| Crystal | Symmetry | System | Theory | Remark | Result | expt. |
|---|---|---|---|---|---|---|
| CdFeCr2O6 | Pmc21 | - | r2SCAN meta-GGA | - | net magnetic moment μ 0.00 μB per atom | - |
| Ag$_{8}$Sb$_{3}$As | P4mm, tetragonal | - | DFT (PBEsol) | - | V/N 19.7 A^3/atom | - |
| MnFe2Pd2Ni7 | Pmm2 | - | DFT (PBE) | - | net magnetic moment μ 1.22 μB per atom | - |
| Cd$_{3}$In$_{2}$GeO$_{8}$ | Cm, monoclinic | -1% (001) biaxial strain | DFT (PBEsol) | - | d$_{max}$ from O to its first coordination shell 2.266 Å; lattice strain perpendicular to the (001) planes 1.593 % | - |
| Ba$_{2}$FeNbO$_{6}$ | P4/mmm, tetragonal | - | r2SCAN meta-GGA | not the ground state; doubtful: it includes the strain energy of another functional's geometry | formation energy -2.79 eV/atom | - |
| GeSSe | - | 2D form, in-plane uniaxial ε = -2.4%, ⊥ shortest lattice translation | HSE06 hybrid DFT | - | calculated band gap 0.34 eV | - |
| Ga4PAsSb2 | P1 | P1 order with 54% unlike pairs | DFT (PBE) | - | mass density 5.037 g/cm3; mean nearest-neighbour (NN) spacing 2.492 Å; lattice constant a 7.232 Å; unit-cell parameter b 8.372 Å; c 8.378 Å | - |
| In | P6$_{3}$/mmc, hexagonal | - | WC | - | V/N 25.8 A^3/atom | In (I4/mmm): volume 26.02 Å³/atom (diffraction) |
| YGaO3 | P3m1 | - | RPBE | doubtful: it relaxed to a cell whose proportions differ from the given one's by over 8% | θ$_{D}$ from elastic constants 313.3 K | - |
| V$_{2}$S$_{3}$Te | Imm2, orthorhombic | - | PBE+D3(BJ) | - | density of electronic states g(E) within roughly 0.4 eV on either side of the Fermi level 0.670 states/eV per atom; spin polarisation of the electronic states near the Fermi level -11.28 %; highest spin magnetic moment among all atomic sites 0.616 Bohr magnetons | - |
| thortveitite-type In2Ge2O7 | C2/m | +2.4% uniaxial strain along [001], other dimensions held | HSEsol | - | calculated band gap 3.50 eV | unstrained In2Ge2O7 (C2/m): band gap 4.43 eV |
| ScTaPd2Ga2 | Pmc21 | - | MACE-MPA-0 (machine-learned potential) | - | incompressibility 136 GPa | - |
| LaAsTe$_{3}$ | P2$_{1}$/m, monoclinic | -1.5% uniaxial strain parallel to [100] | DFT (PBE) | - | V/N 30.9 A^3/atom | - |
| Co$_{2}$Pd | Immm, orthorhombic | -3% (001) biaxial strain | DFT (PBE) | - | net magnetic moment μ 1.27 μB per atom | - |
| LiMnNi$_{4}$O$_{8}$ | I$\bar{4}$m2, tetragonal | - | PBE+U | - | highest spin magnetic moment among all atomic sites 4.220 Bohr magnetons | - |
| CoAgCu2 | Pmm2 | -0.8% uniaxial strain along [001] | DFT (PBEsol) | doubtful | mean lateral strain ε$_{lat}$ 0.260 % | - |